Calculations on RbMgSbBr₆ in #149 with HSEsol yield a theoretical direct band gap of 3.786 eV.
Calculations on the (112̄0) facet of CdZn₃S₂Te₂ in #156 (film thickness 8.3 Å) with MGGAC yield a theoretical direct band gap of 2.659 eV.
With HISS, we obtain for Ca₂Ti₃O₈ in #12 a theoretical direct band gap of 5.500 eV.
With HISS, we obtain for the (10-10) surface of Cs2SnCl6 in P-3m1 (12.5 Å film) a theoretical direct band gap of 4.926 eV. Measurements on bulk Cs2SnCl6 (Fm-3m) find an optical gap of 4.39 eV (powder, UV-vis absorption edge).